Simulation summary

[DFT (PBE)] ordered Sc0.8Al0.2N (C2/m, monoclinic), (100)-oriented surface, 9.1 Å thick: surface energy = 3.31 J/m2
[mBJ] K3BiO3 (potassium bismuth oxide) (P213, cubic), substitutional Cd impurity at the Bi site (Cd_{Bi}), 1 out of 4: net spin moment of the cell = 1 μB, largest spin moment on one atom = 0.352 μB
[DFT (PBEsol)] ordered Mg0.5Zn0.5Se (R3m, rhombohedral): electron effective mass = 0.13 m_e
[DFT (r2SCAN)] niobium iron antimonide (NbFeSb) (F-43m, cubic), substitutional Ti impurity at the Nb site (Ti_{Nb}), 1 out of 8: calculated widest gap near the Fermi level = 0.484 eV, calculated gap between filled and empty levels = 0.000 eV [lab value: undoped NbFeSb (F-43m): band gap = 0.41 eV (room-temperature FTIR reflectance)]
[PET-OMat-S (machine-learned potential)] face-centered cubic palladium, (111)-oriented surface, 4.5 Å thick: surface energy = 1.32 J/m2 [lab value: Pd (fcc, Fm-3m): mean surface energy = 2.1 J/m²]
[DFT (PBEsol)] Fe-Co-Ni compound Fe2CoNi (Pmmm, orthorhombic), (110)-oriented surface, 4.1 Å thick: density of states within about 0.2 eV of the Fermi level = 1.026 states/eV per atom, spin polarisation near the Fermi level = -66.34 %, largest spin moment on one atom = 2.924 μB
[DFT (PBE)] ordered Ba2Zr0.5Ti0.5SnO6 (I4/mmm, tetragonal) (remark: doubtful: it includes the strain energy of another functional's geometry): energy of mixing from Ba2TiSnO6 and Ba2ZrSnO6 in the P4/mmm structure = -1.012 meV/atom
[DFT (PBE)] ZrSnS4 (Imma), (110) surface, 5.1 Å film: ionization potential = 5.94 eV
[DFT (PBEsol)] Li2MnFeV2O8 (C2/m, monoclinic), neutral O vacancy (Vac_{O}) (next to 1 Li, 1 Mn and 1 V), 42-atom supercell (remark: doubtful: the moment doesn't fit the electron count, so bands are partly filled on this k-mesh): calculated gap between filled and empty levels = 0.000 eV
[PET-OMAD-S (machine-learned potential)] D03 Mg3La, (110)-oriented surface, 5.3 Å thick: surface energy = 0.67 J/m2
[MACE-MPA-0 (machine-learned potential)] Ba-Sn compound BaSn (Cmcm, orthorhombic), (001)-oriented surface, 9.4 Å thick: surface energy = 0.46 J/m2
[RPBE] ordered Co2Hf0.5Zr0.5Si2 (C2/m, monoclinic), (010)-oriented surface, 5.5 Å thick (remark: doubtful: it includes the strain energy of another functional's geometry): surface energy = 2.50 J/m2
[BLYP] zinc blende aluminum arsenide (F-43m, cubic), (110)-oriented surface, 6.1 Å thick: ionization potential = 5.12 eV [lab value: AlAs (F-43m): ionisation energy = 6 eV]
[DFT (r2SCAN)] Pd-Ni-In compound PdNiIn3 (P3m1, trigonal), (11-20)-oriented surface, 4.4 Å thick (remark: doubtful: it includes the strain energy of another functional's geometry): surface energy = 0.95 J/m2
[DFT (r2SCAN)] Zn3As2P4 (P-43m, cubic): density of states within about 0.4 eV of the Fermi level = 0.224 states/eV per atom
[DFT (PBEsol)] InGaAl4P6 (indium gallium aluminum phosphide) (C222, orthorhombic): mean electronic relative permittivity = 9.081, long-wavelength refractive index (mean over directions) = 3.013